Task: estimate the r2SCAN result for Zn2MoTi3 (No. 65).
Answer: cell volume per atom 15.5 A^3/atom

Task: estimate the r2SCAN result for CuPtZr4 (No. 10).
Answer: cell volume per atom 19.7 A^3/atom

Q: What does r2SCAN give for CuSc2S2Te2O14 (No. 2)?
A: The cell volume per atom is 13.2 A^3/atom.

Q: What does PBEsol give for Co10VTa5 (No. 71)?
A: The cell volume per atom is 12.4 A^3/atom.

Task: estimate the r2SCAN result for La5CoAu2 (Pbam).
Answer: cell volume per atom 29.1 A^3/atom

Task: estimate the rVV10 result for Pd4SeS7 (P3m1).
Answer: cell volume per atom 18.6 A^3/atom

Task: estimate the r2SCAN result for NiIr2 (No. 71).
Answer: cell volume per atom 13.0 A^3/atom

Task: estimate the rev-vdW-DF2 result for bismuthinite (bismuth sulfide).
Answer: cell volume per atom 25.0 A^3/atom
When it is measured, the volume is 24.91 Å³/atom (diffraction).

Q: What does PBEsol give for magnesium metasilicate post-perovskite (No. 63)?
A: The cell volume per atom is 8.2 A^3/atom.
Experiment gives MgSiO3 (Pbca) a volume of 10.41 Å³/atom (diffraction).

Q: What does r2SCAN give for Fe13Ge3 (No. 221)?
A: The cell volume per atom is 12.0 A^3/atom.

Task: estimate the PBEsol result for PtCo (No. 160).
Answer: cell volume per atom 13.1 A^3/atom
In the lab, PtCo (P4/mmm) shows a volume of 13.34 Å³/atom (diffraction).

Q: What does PET-OMAD-S (machine-learned potential) give for Y5Zn (P4/mmm)?
A: The cell volume per atom is 27.9 A^3/atom.

Q: What does r2SCAN give for CaAu3Zn3 (P63/m)?
A: The cell volume per atom is 18.3 A^3/atom.

Task: estimate the r2SCAN result for Ni4In2SnBi5 (P-42m).
Answer: cell volume per atom 22.6 A^3/atom

Q: What does r2SCAN give for Sc4SiTe3 (No. 139)?
A: The cell volume per atom is 24.4 A^3/atom.

Task: estimate the PBEsol result for SrAu2SnSe4 (I222).
Answer: cell volume per atom 27.0 A^3/atom

Q: What does r2SCAN give for NiK2Cl4 (No. 139)?
A: The cell volume per atom is 25.7 A^3/atom.

Q: What does r2SCAN give for Bi2Pd (Fm-3m)?
A: The cell volume per atom is 26.3 A^3/atom.
As measured, Bi2Pd (I4/mmm) has a volume of 24.46 Å³/atom (diffraction).

Task: estimate the GFN1-xTB (tight binding) result for B2AsP (No. 115).
Answer: cell volume per atom 12.5 A^3/atom

Q: What does PBEsol give for NiPdHf (No. 107)?
A: The cell volume per atom is 15.1 A^3/atom.

Task: estimate the PBEsol result for ordered Hf0.5Ti1.5CoAu (No. 8).
Answer: cell volume per atom 15.4 A^3/atom

Task: estimate the Stillinger-Weber (force field) result for CdSe (P42/mnm).
Answer: cell volume per atom 30.1 A^3/atom
When CdSe (P63mc) is measured, the volume is 28.05 Å³/atom (diffraction).

Task: estimate the OFR2 result for FeCrNb4B4 (No. 83).
Answer: cell volume per atom 11.3 A^3/atom

Q: What does PBEsol give for Pd2Ni2TiSc3 (No. 22)?
A: The cell volume per atom is 16.0 A^3/atom.

Task: estimate the PET-OMAD-S (machine-learned potential) result for Ga2Y2Mg (No. 127).
Answer: cell volume per atom 22.6 A^3/atom

Q: What does PET-OMat-S (machine-learned potential) give for ZnIr2Cr (No. 123)?
A: The cell volume per atom is 13.7 A^3/atom.

Q: What does r²SCAN+rVV10 give for CoNiAs (Pnma)?
A: The cell volume per atom is 11.9 A^3/atom.

Task: estimate the r2SCAN result for CsMgI3 (P63/mmc).
Answer: cell volume per atom 42.0 A^3/atom

Task: estimate the rVV10 result for Pt2Hf3Se10 (No. 12).
Answer: cell volume per atom 24.9 A^3/atom

Q: What does r2SCAN give for RuCoW8Ta10 (No. 139)?
A: The cell volume per atom is 16.5 A^3/atom.

Task: estimate the PBEsol result for ordered Ba0.5Sr0.5Cu3O4 (No. 71) (remark: doubtful).
Answer: cell volume per atom 13.9 A^3/atom

Task: estimate the PBEsol result for Ga4AlP3As2 (F222) (remark: doubtful: it relaxed to a cell whose proportions differ from the given one's by over 8%).
Answer: cell volume per atom 21.1 A^3/atom